First-principles data

formula	symmetry	system	method	volume [Å^3/atom]	measured
Al2 Bi1 La1 O6	No. 44	-	SevenNet-0+D3(BJ) (machine-learned potential)	11	-
LiSrP	P63/mmc	-	r2SCAN	22	-
Be3 Se1 Te3 Zn1	No. 6	-	GFN1-xTB (tight binding)	22	-
Ag1 Al1 Co2	No. 156	-1% uniaxial strain along [1-100]	HSE06	14	-
Cs2LaBiS4	P2/m	-	r2SCAN	32	-
Ge4 Sn1	No. 160	at 3 GPa	PBEsol	24	-
Rh9 Ta2 Zr1	No. 164	+2% uniaxial strain along [11-20]	PET-OMat-S (machine-learned potential)	15	-
Li3 O4 P1	No. 121	-	SCAN+rVV10	9	Li3 O4 P1 (Pnma): volume = 9.83 Å³/atom (diffraction)
K2 Se2 Zn1	No. 72	-	r²SCAN+D3(BJ)	29	-
Ge1 Pb1 Pt2 Ti2	No. 160	-	r2SCAN	19	-
Ga1 Ir1 S1	No. 31	-	r2SCAN	16	-
Ca3 Pb1 Sn2 Te6	No. 12	+1% biaxial strain in the (001) plane	HSE06	33	-
Ga2 In1 N4 Sc1	No. 156	at 1.5 GPa	PET-OMat-S (machine-learned potential)	13	-
Ca1 O6 Pb1 Sr1 Zr1	No. 146	-	MACE-MPA-0 (machine-learned potential)	15	-
Au1 I7 Sn2	No. 2	-	SG4	37	-
Hf1 O3 Sn1	No. 160	-4.5% biaxial strain in the (0001) plane	LDA	13	-
BaAg2TiF8	P2/m	-	r2SCAN	16	-
Pb2 Se4 Sn1 Zn1	No. 6	-	MACE-MPA-0 (machine-learned potential)	33	-
Li1 S8	No. 2	at 3 GPa	HSE06+D3(BJ)	18	-
Au1 Pt1 Zr4	No. 123	-	SOGGA	20	-
Rh1 Ti3	No. 63	-	PET-OMAD-S (machine-learned potential)	15	-
B2 N1 P1	No. 122	-1% uniaxial strain along [100]	PBEsol	8	-
Al1 Cu2 Ir1	No. 10	-	PBEsol	13	-
Au2 Cu3 Sn1	No. 12	-	PBEsol	15	-